DFT results

| Crystal | Symmetry | System | measured | Theory | Remark | Result |
|---|---|---|---|---|---|---|
| Li3TaTe4 | I-42m, tetragonal | - | - | r²SCAN+rVV10 | - | ρ 4.69 g cm⁻³; cohesive energy per atom 3.60 eV atom⁻¹ |
| Ag2CrO4 | Pnma | (010) surface, slab: large | - | the study of adsorption in HSE06+D4 (starting from r²SCAN's structures) | - | adsorption energy E_ads of OH calculated using HSE06 with the D4 dispersion correction 1.77 eV |
| Si16C15N | Cm, monoclinic | (100) facet | - | DFT (r2SCAN) | may be polar | E_surf 2.28 J/m2 |
| K2F | P63/mmc | (10-14) surface | - | DFT (r2SCAN) | - | WF 2.32 eV |
| Sc2Zr2C2NHF | R3m, rhombohedral | - | - | DFT (r2SCAN) | - | ρ 5.10 g cm⁻³; cohesive energy per atom 6.37 eV atom⁻¹; DOS at the Fermi level 0.113 per eV per atom |
| Ge2Si | Imma, orthorhombic | (001) facet | - | the study of adsorption in HSE06 (starting from r²SCAN's structures) | - | energy of sulfur adsorption with the Heyd–Scuseria–Ernzerhof (HSE06) functional -0.67 eV |
| Ti4Nb2CdB10S2 | P-6m2, hexagonal | - | - | DFT (r2SCAN) | - | enthalpy of formation -1.02 eV atom⁻¹ |
| Al3SbTe2Se | Pc, monoclinic | - | - | r²SCAN+rVV10 | - | enthalpy of formation -0.55 eV atom⁻¹ |
| PdBi | P4/nmm, tetragonal | - | PdBi (orthorhombic, Cmc21): band gap 0 eV (a metal, no gap) | optB86b-vdW | - | theoretical bandgap energy 0.00 eV |
| VMoAl3Si | Pc, monoclinic | - | - | DFT (r2SCAN) | - | net spin moment 0.00 μ_B/atom |
| Ag2MoO4 | Fddd, orthorhombic | - | Ag2MoO4 (Fd-3m): volume 14.45 Å³/atom (298 K, diffraction) | r²SCAN+rVV10 | - | mean atomic volume 14.8 A^3/atom |
| Zr3Se2 | I4/mmm, tetragonal | - | - | r²SCAN+rVV10 | - | mean atomic volume 21.6 A^3/atom |
| IrSbS | Pca21 | - | - | r²SCAN+rVV10 | - | enthalpy of formation -0.60 eV atom⁻¹ |
| Cu3In2GaSe6 | C2, monoclinic | - | - | r²SCAN+rVV10 | - | K_0 67 GPa |
| Pt2GaO6 | P4_2/mnm, tetragonal | - | - | DFT (PBEsol) | - | theoretical bandgap energy 0.00 eV |
| half-Heusler MgNiSb | - | (110) facet | - | DFT (r2SCAN) | - | DFT-r2SCAN adsorption energy of atomic hydrogen -0.61 eV |
| BeV2O6 | P-1 | element: Li | - | r²SCAN+U | - | average binding energy of interstitial Li 3.31 eV; average open-circuit voltage (OCV) for Li insertion 3.31 V; volume increase of the Li-filled structure relative to the unfilled host -9.9 %; lithium atoms accommodated per host formula unit 0.5; energy above competing phases after full Li insertion 57 meV atom⁻¹ |
| SrY2Al2Ge2Te3 | R3m | - | - | r²SCAN+rVV10 | - | K_0 36 GPa |
| BaMg2Ga2N4 | P4/m, tetragonal | - | - | r²SCAN+rVV10 | - | net spin moment 0.00 μ_B/atom |
| NaZr6AlBi | P4/nmm, tetragonal | - | - | DFT (r2SCAN) | - | mean atomic volume 23.9 A^3/atom |
| Ag4Zn2Br3Cl5 | P-43m, cubic | - | - | DFT (r2SCAN) | - | net spin moment 0.00 μ_B/atom |
| BaBi4Ti4O15 | Cc, monoclinic | - | - | DFT (r2SCAN) | - | net spin moment 0.00 μ_B/atom |
| Si2OCl6 | P2_1/c, monoclinic | - | - | r²SCAN+rVV10 | - | ρ 1.99 g cm⁻³; energy relative to competing phases 16 meV atom⁻¹; cohesive energy per atom 4.01 eV atom⁻¹ |
| ReAl6 | Cmcm, orthorhombic | - | density 5.1 g/cm³ (X-ray) | DFT (r2SCAN) | - | ρ 5.17 g cm⁻³; energy relative to competing phases 16 meV atom⁻¹; cohesive energy per atom 4.35 eV atom⁻¹; DOS at the Fermi level 0.20 per eV per atom |
| LiZr2N3 | P3_112, trigonal | (2-1-14) facet | - | DFT (r2SCAN) | - | ionization potential (IP) 4.27 eV |
| RuTa4N3 | P-6m2, hexagonal | - | - | DFT (r2SCAN) | - | ρ 14.93 g cm⁻³; energy relative to competing phases 139 meV atom⁻¹; cohesive energy per atom 7.55 eV atom⁻¹; DOS at the Fermi level 0.44 per eV per atom |
| Ba18Bi11O44(PO4) | P1 | - | - | DFT (r2SCAN) | - | theoretical bandgap energy 1.49 eV |
| Ta8MoN9 | R3m | - | - | DFT (r2SCAN) | - | modulus of rigidity 257 GPa; Young's modulus (Y) 622 GPa |
| ZnBeO2 | I-42d | - | - | G₀W₀@r²SCAN (with r²SCAN's spin-orbit coupling added) | - | theoretical direct QP gap (G₀W₀+SOC) 5.45 eV; theoretical E_g,dir − E_g (G0W0+SOC) 0.00 eV |
| Y10Hf13N24 | P-3m1, trigonal | - | - | DFT (r2SCAN) | - | net spin moment 0.00 μ_B/atom |
| Mg7Al22O40 | C2, monoclinic | - | - | DFT (r2SCAN) | - | K_0 194 GPa |
| CsNbWO5F2 | P2_1, monoclinic | - | - | r²SCAN+rVV10 | - | mean atomic volume 15.3 A^3/atom |